{"compound": "cubic NiGaAl", "space_group": "F-43m", "method": "r²SCAN, from the optical spectrum", "intraband plasma energy ħω_p [eV]": 8.31}
{"compound": "SrPtZn", "space_group": "Pnma", "method": "r²SCAN, from the optical spectrum", "intraband plasma energy ħω_p [eV]": 4.22}
{"compound": "tetragonal ordered AuGa0.5Al1.5", "space_group": "P-4m2", "system": "wavelength: 633, thickness: 10", "method": "PBEsol, from the optical spectrum", "intraband plasma energy ħω_p [eV]": 7.56}
{"compound": "orthorhombic Cu4HgTe4", "space_group": "Immm", "method": "r²SCAN+rVV10, from the optical spectrum", "intraband plasma energy ħω_p [eV]": 4.81}
{"compound": "tetragonal BaCuSb2", "space_group": "P4/nmm", "method": "r²SCAN+rVV10, from the optical spectrum", "intraband plasma energy ħω_p [eV]": 4.80}
{"compound": "YBiTe2", "space_group": "Cmcm", "method": "r²SCAN, from the optical spectrum", "intraband plasma energy ħω_p [eV]": 2.61}
{"compound": "trigonal Sc2Zr4Ru3Pd3", "space_group": "P-3m1", "method": "r²SCAN, from the optical spectrum", "intraband plasma energy ħω_p [eV]": 4.21}
{"compound": "monoclinic LiCa2CuSb4", "space_group": "Pm", "method": "r²SCAN+rVV10, from the optical spectrum", "intraband plasma energy ħω_p [eV]": 3.52}
{"compound": "monoclinic SrHf3S6", "space_group": "C2/m", "system": "wavelength: 633, thickness: 10", "method": "PBEsol, from the optical spectrum", "intraband plasma energy ħω_p [eV]": 3.69}
{"compound": "trigonal CdSb7As", "space_group": "P3m1", "method": "r²SCAN+rVV10, from the optical spectrum", "intraband plasma energy ħω_p [eV]": 2.80}
{"compound": "hexagonal SrPtAs", "space_group": "P-6m2", "method": "r²SCAN, from the optical spectrum", "intraband plasma energy ħω_p [eV]": 4.88}
{"compound": "tetragonal Ca2Tl5Bi", "space_group": "I4/mmm", "method": "r²SCAN, from the optical spectrum", "intraband plasma energy ħω_p [eV]": 5.12}
{"compound": "orthorhombic Sr2Pd2Cd", "space_group": "Immm", "method": "r²SCAN, from the optical spectrum", "intraband plasma energy ħω_p [eV]": 4.67}
{"compound": "AcPt2", "space_group": "Fd-3m", "method": "r²SCAN, from the optical spectrum", "intraband plasma energy ħω_p [eV]": 2.85}
{"compound": "tetragonal Sc2Ga5Sn", "space_group": "P4/mmm", "method": "r²SCAN, from the optical spectrum", "intraband plasma energy ħω_p [eV]": 6.47}
{"compound": "hexagonal MgAl4B", "space_group": "P6/mmm", "method": "r²SCAN, from the optical spectrum", "intraband plasma energy ħω_p [eV]": 6.18}
{"compound": "tetragonal KNbO2F", "space_group": "P4/mmm", "method": "r²SCAN+rVV10, from the optical spectrum", "intraband plasma energy ħω_p [eV]": 3.68}
{"compound": "orthorhombic CoSbTe", "space_group": "Pmn2_1", "method": "r²SCAN, from the optical spectrum", "intraband plasma energy ħω_p [eV]": 1.87}
{"compound": "hexagonal palladium cobaltate (CoPdO2)", "space_group": "P6_3/mmc", "method": "r²SCAN, from the optical spectrum", "intraband plasma energy ħω_p [eV]": 3.74, "lab value": "CoPdO2 (R-3m): plasma energy 4.13 eV (in the basal plane, at 295 K, from the optical conductivity, on a single crystal)"}
{"compound": "CuS", "space_group": "P-6m2", "system": "wavelength: 633, thickness: 200", "method": "PBEsol, from the optical spectrum", "intraband plasma energy ħω_p [eV]": 3.47, "lab value": "CuS (P63/mmc): plasma energy 4.02 eV (nanostructure, Drude fit)"}
{"compound": "cubic LiZrNi2", "space_group": "Fm-3m", "method": "r²SCAN, from the optical spectrum", "intraband plasma energy ħω_p [eV]": 5.74}
{"compound": "tetragonal Mg2PdIn2", "space_group": "I4/mmm", "method": "r²SCAN+rVV10, from the optical spectrum", "intraband plasma energy ħω_p [eV]": 8.07}
{"compound": "Zr3InC", "space_group": "Pm-3m", "method": "r²SCAN, from the optical spectrum", "intraband plasma energy ħω_p [eV]": 3.26}
{"compound": "Sr2Pt2In", "space_group": "C2/c", "method": "r²SCAN, from the optical spectrum", "intraband plasma energy ħω_p [eV]": 2.41}
{"compound": "hexagonal Pd2SbPo", "space_group": "P-6m2", "method": "r²SCAN, from the optical spectrum", "intraband plasma energy ħω_p [eV]": 6.08}
{"compound": "trigonal Sr5Au4Te3", "space_group": "P-3m1", "method": "r²SCAN+rVV10, from the optical spectrum", "intraband plasma energy ħω_p [eV]": 2.75}
{"compound": "tetragonal Y2InTe6", "space_group": "I4/mmm", "method": "r²SCAN, from the optical spectrum", "intraband plasma energy ħω_p [eV]": 5.76}
{"compound": "tetragonal YCr2Si2C", "space_group": "P4/mmm", "method": "r²SCAN, from the optical spectrum", "intraband plasma energy ħω_p [eV]": 2.58}
{"compound": "rhombohedral Pd3S8", "space_group": "R-3", "method": "r²SCAN, from the optical spectrum", "intraband plasma energy ħω_p [eV]": 3.64}
{"compound": "trigonal Th3CO", "space_group": "P3m1", "method": "r²SCAN, from the optical spectrum", "intraband plasma energy ħω_p [eV]": 3.37}
{"compound": "RbCdIn7", "space_group": "P4/mmm", "method": "r²SCAN+rVV10, from the optical spectrum", "intraband plasma energy ħω_p [eV]": 5.21}
{"compound": "rhombohedral CaYSe2", "space_group": "R-3m", "method": "r²SCAN, from the optical spectrum", "intraband plasma energy ħω_p [eV]": 4.40}